Formula, Space group, System, experiment, Theory, Result
wurtzite BP, P63mc, -, "BP (F-43m): cohesive energy = 5.14 eV per atom (with the zero-point energy taken out); BP (zincblende, F-43m): density = 2.94 g/cm³", r2SCAN+rVV10, crystallographic density Dx 2.98 g/cm3; signed distance to the hull of all other phases (positive above) 14 meV atom⁻¹; E_coh per atom 5.41 eV atom⁻¹
MgCd2Te3, Cc, temperature: 300, -, "Boltzmann equation in PET-MAD, on a structure that the potential relaxed and DFT didn't", "mean LTC at 300 K (phonon Boltzmann equation, machine-learned force field) 3.85 W/m·K; lattice contribution to the thermal conductivity at 300 K, maximum over all directions (Boltzmann transport, machine-learnt potential) 4.41 W/m·K; smallest eigenvalue of κ_lat (ML potential, phonon BTE, T = 300 K) 3.30 W/m·K; ratio of maximum to minimum directional lattice thermal conductivity at 300 K from the Boltzmann transport equation with a machine learning interatomic potential 1.33; mean lattice contribution to the thermal conductivity at 300 K with all elements monoisotopic (Boltzmann equation, machine-learnt potential) 3.90 W/m·K; average phonon linewidth-to-frequency ratio at 300 K from the Boltzmann transport equation with a machine-learned interatomic potential 1.66 %"
Y6FeSb2, P-62m, -, -, r2SCAN+rVV10, maximum on-site magnetic moment 2.73 Bohr magnetons; magnetization 0.03 T; spin polarization ratio at the Fermi energy (absolute value) 6 %; energy of the lowest non-ferromagnetic order relative to the ferromagnetic state 56 meV per magnetic atom
half-Heusler MgAuSn, -, -, -, r2SCAN meta-GGA, bulk modulus B 80 GPa
MgAg3, I4/mmm, -, -, r2SCAN meta-GGA, crystallographic density Dx 8.29 g/cm3; signed distance to the hull of all other phases (positive above) -4 meV atom⁻¹; E_coh per atom 2.71 eV atom⁻¹; Fermi-level density of states 0.27 per eV per atom
1T-HfS2, P-3m1, -, -, r2SCAN+rVV10, largest principal value of the r2SCAN BTE lattice thermal conductivity tensor at 300 K 18.95 W/m·K
Ga2Ge2O7, C2/c, -, -, HSE06 hybrid DFT, computed direct band gap 4.79 eV; computed band gap in the presence of spin-orbit coupling 4.79 eV
FeCoAl, P3m1, -, -, r2SCAN meta-GGA, crystallographic density Dx 6.75 g/cm3; signed distance to the hull of all other phases (positive above) 81 meV atom⁻¹; E_coh per atom 4.62 eV atom⁻¹; Fermi-level density of states 0.58 per eV per atom